Computed values

Compound & Symmetry & Case & expt. & Theory & Remark & Result \\
\hline
tetragonal Fr$_{2}$PI$_{5}$ & No. 107 & - & - & PET-MAD-S 1.6 (machine-learned potential) & - & G$_{Hill}$ 6.14 GPa; isotropic Young's modulus in the Voigt–Reuss–Hill (VRH) scheme 15.61 GPa; stiffness matrix element C11 17.89 GPa; stiffness matrix element C12 6.36 GPa; stiffness matrix element C13 9.25 GPa; stiffness matrix element C33 16.90 GPa \\
V3Cr2W7 & Immm & +3.6% biaxial strain in the (100) plane, other dimensions held & - & DFT (r2SCAN) & - & calculated band gap 0.0 eV \\
cubic ordered NbRhSb$_{0.25}$As$_{0.75}$ & No. 215 & - & - & DFT-PBEsol & without LO-TO splitting & highest Γ-point phonon frequency 244 1/cm \\
tetragonal Al$_{2}$BAs$_{3}$ & No. 119 & biaxial ε$_{∥}$ = -1.5%, (001) plane & - & hybrid DFT (HSE06) & - & calculated band gap 1.5 eV \\
rhombohedral Sr$_{2}$PtAl & No. 160 & ε_[11$\bar{2}$0] = +2%, uniaxial & - & optB88-vdW & - & DOS near E$_{F}$ (about ±0.2 eV) 0.810 states/eV per atom; ⟨v$_{F}$⟩ 4.200 10⁵ m/s; axial stress under uniaxial loading (tensile positive) 0.486 GPa \\
monoclinic Ba$_{3}$WO$_{6}$ & No. 12 & - & - & vdW-DF & - & average volume per atom 18 Å³/atom \\
tetragonal AgCuIn$_{2}$Te$_{4}$ & No. 82 & - & - & hybrid DFT (HSE06) & - & calculated band gap 1.0 eV \\
NbRuIrCo & Pmmm & - & - & hybrid DFT (HSE06) & without LO-TO splitting & highest Γ-point phonon frequency 228 1/cm \\
Mg2Y2Cu2As3P & Cm & - & - & optB88-vdW & - & calculated band gap 0.3 eV \\
monoclinic Cd$_{4}$Hg$_{2}$S$_{3}$TeSe$_{2}$ & No. 8 & (001) in-plane biaxial strain of -3.6%, no out-of-plane cell relaxation & - & Stillinger-Weber (force field) & - & lowest optical phonon frequency at Γ (imaginary shown as negative) 52.87 1/cm \\
orthorhombic HfGeO$_{4}$ & No. 18 & - & - & AM05 & - & average electron effective mass 0.44 m_0 \\
orthorhombic Ga$_{2}$SiO$_{5}$ & No. 63 & - & - & r²SCAN+D3(BJ) & - & calculated lowest direct bandgap 4.435 eV \\
tetragonal TaAgPtZn & No. 119 & - & - & optB86b-vdW & - & average volume per atom 16 Å³/atom \\
trigonal ordered In$_{0.5}$Al$_{1.5}$NAs & No. 156 & at 5 GPa & - & DFT-PBEsol & without LO-TO splitting & highest Γ-point phonon frequency 698 1/cm \\
In2GaP2Sb & P1 & - & - & DFT (r2SCAN) & - & frequency of the highest optical mode at Γ in the computed cell 346.1 1/cm \\
RbIn2ClBr2 & I4/mmm & - & - & hybrid DFT (HSE06) & - & lowest optical phonon frequency at Γ (imaginary shown as negative) 18.76 1/cm \\
B2 FeSi & - & biaxial ε$_{∥}$ = -1%, (110) plane & - & DFT (r2SCAN) & - & ⟨v$_{F}$⟩ 1.463 10⁵ m/s; strain energy E$_{s}$ 3.063 meV atom⁻¹; average in-plane stress (tensile positive) -5.006 GPa \\
orthorhombic TiVIr$_{2}$O$_{8}$ & No. 71 & - & - & DFT-PBEsol & - & lowest optical phonon frequency at Γ (imaginary shown as negative) -144.0 1/cm \\
cubic NaMoTl$_{2}$F$_{6}$ & No. 225 & biaxial ε$_{∥}$ = -1%, (111) plane & unstrained NaMoTl2F6 (Fm-3m): volume 16.17 Å³/atom (diffraction) & hybrid DFT (HSE06) & - & average volume per atom 16 Å³/atom \\
SbH & Ama2 & - & - & vdW-DF2 & doubtful: it relaxed to a cell whose proportions differ from the given one's by over 8% & average volume per atom 25 Å³/atom \\
Ta3WCo2 & Fmm2 & - & - & DFT (LDA) & - & DOS near E$_{F}$ (about ±0.2 eV) 0.847 states/eV per atom \\
triclinic ordered Hf$_{0.5}$Zr$_{0.5}$Ti$_{4}$Mn & No. 2 & - & - & SCAN+rVV10 & doubtful: it includes the strain energy of another functional's geometry & formation energy per atom -0.1 eV/atom \\
tetragonal Sc$_{3}$In$_{2}$Ga & No. 123 & - & - & r²SCAN+D3(BJ)-ATM+SOC & - & DOS near E$_{F}$ (about ±0.4 eV) 0.759 states/eV per atom \\
A-La$_{2}$O$_{3}$ & - & ε_[1$\bar{1}$00] = +0.75%, uniaxial & unstrained La2O3 (hexagonal, P-3m1): static permittivity 30 & DFT-PBEsol & - & static dielectric constant 27 \\